[PBE+D3(BJ)] (010) Cu2Al5 surface (space group P-1, no. 2), 17.0 Å film: work function Φ = 4.21 eV
[r2SCAN+rVV10] Mg3ZnO4 (space group Pm-3m, no. 221), Li-for-Zn substitution, 1 in 8: ΔE_sub = -0.05 eV
[GGA-PBE] SnSi3Ge4 (space group Fmm2, no. 42): mean atomic volume = 23.8 Å³/atom
[GGA-PBE] (110) InGa2P3 surface (space group Cmc21, no. 36), 3.9 Å film: CBM depth below vacuum = 3.52 eV
[DFT-LDA] Mg2Sn2As3 (space group R3m), (11-20) surface, 8.1 Å film: computed minimum direct energy gap = 0.411 eV
[MACE-MPA-0 (machine-learned potential)] Sc2Ni2Sn (space group P4/mbm, no. 127): mean atomic volume = 17.1 Å³/atom [experiment: volume 17.00 Å³/atom (diffraction)]
[r2SCAN+SOC] AgCu7PbN3 (space group Cm, no. 8), close pair (remark: doubtful: it includes the strain energy of another functional's geometry): binding energy Eb of the defect pair (negative for attraction) = -1.449 eV
[WC] MoNi3 (space group Pmmn): N(E) within ~0.2 eV of EF = 0.811 states/eV per atom
[PBE+D3] monteponite (cadmium monoxide), N-for-O substitution, 1 in 16 (remark: doubtful): ΔE_sub = 4.25 eV
[PET-MAD-S 1.6 (machine-learned potential)] zinc-blende gallium bismide: mean atomic volume = 32.1 Å³/atom
[GGA-PBEsol] Zr5Al2C3 (space group C2/m), N substituting for C (site 1 of 2), 1 in 9: N(E) within ~0.4 eV of EF = 0.338 states/eV per atom
[GGA-PBEsol] Hf3Nb2C5 (space group C2/m, no. 12), B-for-C substitution (site 3 of 3), 1 in 15 (remark: doubtful: it relaxed to a cell whose proportions differ from the given one's by over 8%): N(E) within ~0.4 eV of EF = 0.275 states/eV per atom